Simulation summary

Calculations on ZrS3 [P21/m] with r2SCAN and r2SCAN+rVV10 yield an electronic part of the relative permittivity (εel) of 6.98, an ionic dielectric constant of 3.19, a n of 2.64, a birefringence of 0.565, a R (below Eg) of 0.203 and an optical polarizability of 13.3 Å³ per formula unit.
Calculations on orthorhombic TaNaO3 [Pnma, No. 62] with HSE06 yield an electronic part of the relative permittivity (εel) of 4.39, a n of 2.10, a birefringence of 0.012, a R (below Eg) of 0.125 and an optical polarizability of 7.41 Å³ per formula unit.
With r2SCAN, we obtain for PbLi10Si2O10 [C2/m, No. 12] an electronic part of the relative permittivity (εel) of 3.05, an ionic dielectric constant of 8.34, a n of 1.75, a birefringence of 0.058, a R (below Eg) of 0.074 and an optical polarizability of 21.9 Å³ per formula unit.
Calculations on GaNiDy3S7 [P63, No. 173] with HSE06 yield an electronic part of the relative permittivity (εel) of 6.59, a n of 2.57, a birefringence of 0.057, a R (below Eg) of 0.193 and an optical polarizability of 37.7 Å³ per formula unit.
With HSE06, we obtain for Mn3Mg2O8 [R-3m, No. 166] an electronic part of the relative permittivity (εel) of 5.10, a n of 2.26, a birefringence of 0.496, a R (below Eg) of 0.149 and an optical polarizability of 18.2 Å³ per formula unit.
Calculations on Sn2Rb2O3 [R-3m, No. 166] with HSE06 yield an electronic part of the relative permittivity (εel) of 4.23, a n of 2.06, a birefringence of 0.131, a R (below Eg) of 0.120 and an optical polarizability of 20.2 Å³ per formula unit.
With HSE06, we obtain for KCdZn2B2O6F [P-31c, No. 163] an electronic part of the relative permittivity (εel) of 2.71, a n of 1.65, a birefringence of 0.114, a R (below Eg) of 0.060 and an optical polarizability of 14.3 Å³ per formula unit.
Calculations on CuSrPS4 [I-4, No. 82] with HSE06 yield an electronic part of the relative permittivity (εel) of 4.75, a n of 2.18, a birefringence of 0.158, a R (below Eg) of 0.138 and an optical polarizability of 22.3 Å³ per formula unit.
Calculations on MgS [R3m, No. 160] with HSE06 yield an electronic part of the relative permittivity (εel) of 3.73, a n of 1.93, a birefringence of 0.020, a R (below Eg) of 0.101 and an optical polarizability of 5.16 Å³ per formula unit. As measured, MgS (Fm-3m) has a refractive index of 2.271 (at 589 nm, 298 K). As measured, MgS (rock-salt, Fm-3m) has an electronic permittivity of 5.11.
With HSE06, we obtain for double perovskite MoNiBa2O6 [Fm-3m, No. 225] an electronic part of the relative permittivity (εel) of 4.85, a n of 2.20, a birefringence of 0.000, a R (below Eg) of 0.141 and an optical polarizability of 17.6 Å³ per formula unit.
With r2SCAN and r2SCAN+rVV10, we obtain for In2CaBa2P4 [C2/m, No. 12] an electronic part of the relative permittivity (εel) of 9.15, an ionic dielectric constant of 11.3, a n of 3.03, a birefringence of 0.153, a R (below Eg) of 0.253 and an optical polarizability of 42.1 Å³ per formula unit.
Calculations on 2H-WSe2 [P63/mmc] with r2SCAN and r2SCAN+rVV10 yield an electronic part of the relative permittivity (εel) of 11.7, an ionic dielectric constant of 0.13, a n of 3.43, a birefringence of 1.288, a R (below Eg) of 0.300 and an optical polarizability of 11.6 Å³ per formula unit. As measured, WSe2 (P63/mmc) has a refractive index of 4.5 and a size of the birefringence of 1.34 (layered, uniaxial, at 1550 nm, optically negative, spectroscopic ellipsometry).
Calculations on GaCoLa2O6 [R-3, No. 148] with HSE06 yield an electronic part of the relative permittivity (εel) of 5.05, a n of 2.25, a birefringence of 0.039, a R (below Eg) of 0.147 and an optical polarizability of 15.6 Å³ per formula unit.
With r2SCAN, we obtain for BaInTaO5 [C2/c] an electronic part of the relative permittivity (εel) of 4.10, an ionic dielectric constant of 35.7, a n of 2.02, a birefringence of 0.063, a R (below Eg) of 0.115 and an optical polarizability of 15.2 Å³ per formula unit.
With HSE06, we obtain for Cd4BeS5 [I-4] an electronic part of the relative permittivity (εel) of 5.19, a n of 2.28, a birefringence of 0.007, a R (below Eg) of 0.152 and an optical polarizability of 31.5 Å³ per formula unit.
With HSE06, we obtain for Sr3Al4O9 [P-1] an electronic part of the relative permittivity (εel) of 2.72, a n of 1.65, a birefringence of 0.006, a R (below Eg) of 0.060 and an optical polarizability of 20.0 Å³ per formula unit.
With HSE06, we obtain for OsSbSe [P21/c, No. 14] an electronic part of the relative permittivity (εel) of 15.2, a n of 3.90, a birefringence of 0.126, a R (below Eg) of 0.350 and an optical polarizability of 11.9 Å³ per formula unit.
With r2SCAN, we obtain for Li2VO6P [Pna21, No. 33] an electronic part of the relative permittivity (εel) of 3.26, an ionic dielectric constant of 5.19, a n of 1.80, a birefringence of 0.076, a R (below Eg) of 0.082 and an optical polarizability of 10.4 Å³ per formula unit.
Calculations on HgAg4Si2S7 [Cc, No. 9] with HSE06 yield an electronic part of the relative permittivity (εel) of 5.87, a n of 2.42, a birefringence of 0.106, a R (below Eg) of 0.173 and an optical polarizability of 45.1 Å³ per formula unit.
Calculations on BaBiO2Cl [Cmcm] with HSE06 yield an electronic part of the relative permittivity (εel) of 3.74, a n of 1.93, a birefringence of 0.158, a R (below Eg) of 0.101 and an optical polarizability of 12.6 Å³ per formula unit.
With r2SCAN, we obtain for TiMnRhSi [F-43m] an electronic part of the relative permittivity (εel) of 26.7, an ionic dielectric constant of 26.3, a n of 5.17, a birefringence of 0.000, a R (below Eg) of 0.457 and an optical polarizability of 10.7 Å³ per formula unit.
With r2SCAN, we obtain for VCu2KSe4 [Ama2, No. 40] an electronic part of the relative permittivity (εel) of 6.46, an ionic dielectric constant of 6.10, a n of 2.54, a birefringence of 0.235, a R (below Eg) of 0.189 and an optical polarizability of 30.6 Å³ per formula unit.
Calculations on Cr2ZnBaO8 [R-3, No. 148] with r2SCAN yield an electronic part of the relative permittivity (εel) of 3.96, an ionic dielectric constant of 6.18, a n of 1.99, a birefringence of 0.075, a R (below Eg) of 0.109 and an optical polarizability of 18.9 Å³ per formula unit.
Calculations on TiCsBr3 [C2/m, No. 12] with HSE06 yield an electronic part of the relative permittivity (εel) of 3.33, a n of 1.82, a birefringence of 0.149, a R (below Eg) of 0.085 and an optical polarizability of 16.8 Å³ per formula unit.
Calculations on Pr4Na5Si4O16F [I-4, No. 82] with HSE06 yield an electronic part of the relative permittivity (εel) of 2.90, a n of 1.70, a birefringence of 0.008, a R (below Eg) of 0.068 and an optical polarizability of 36.8 Å³ per formula unit.
Calculations on ZrHfS4 [C2/m, No. 12] with r2SCAN and r2SCAN+rVV10 yield an electronic part of the relative permittivity (εel) of 7.52, an ionic dielectric constant of 20.5, a n of 2.74, a birefringence of 0.871, a R (below Eg) of 0.217 and an optical polarizability of 22.7 Å³ per formula unit.
With r2SCAN and r2SCAN+rVV10, we obtain for Rb2Te5 [C2/m, No. 12] an electronic part of the relative permittivity (εel) of 11.8, an ionic dielectric constant of 8.08, a n of 3.44, a birefringence of 1.243, a R (below Eg) of 0.302 and an optical polarizability of 50.9 Å³ per formula unit.
With HSE06, we obtain for ScNb3P6O24 [R3, No. 146] an electronic part of the relative permittivity (εel) of 3.07, a n of 1.75, a birefringence of 0.034, a R (below Eg) of 0.075 and an optical polarizability of 47.7 Å³ per formula unit.
Calculations on P [P2/m] with r2SCAN and r2SCAN+rVV10 yield an electronic part of the relative permittivity (εel) of 13.2, an ionic dielectric constant of 0.30, a n of 3.63, a birefringence of 1.338, a R (below Eg) of 0.323 and an optical polarizability of 3.87 Å³ per formula unit. In the lab, P (I-43m) shows a refractive index of 2.1442 (at 589 nm, isotropic form). In the lab, P (black phosphorus, Cmce) shows a size of the birefringence of 0.245 (at 520 nm).
With r2SCAN, we obtain for BaSi7P10 [P1, No. 1] an electronic part of the relative permittivity (εel) of 10.0, an ionic dielectric constant of 3.69, a n of 3.16, a birefringence of 0.076, a R (below Eg) of 0.270 and an optical polarizability of 66.7 Å³ per formula unit.
With r2SCAN, we obtain for CaZnSi2N4 [I-4] an electronic part of the relative permittivity (εel) of 4.95, an ionic dielectric constant of 7.04, a n of 2.23, a birefringence of 0.051, a R (below Eg) of 0.144 and an optical polarizability of 12.2 Å³ per formula unit.
With r2SCAN and r2SCAN+rVV10, we obtain for SnGe3S4 [Pm, No. 6] an electronic part of the relative permittivity (εel) of 11.3, an ionic dielectric constant of 10.0, a n of 3.36, a birefringence of 0.177, a R (below Eg) of 0.293 and an optical polarizability of 32.4 Å³ per formula unit.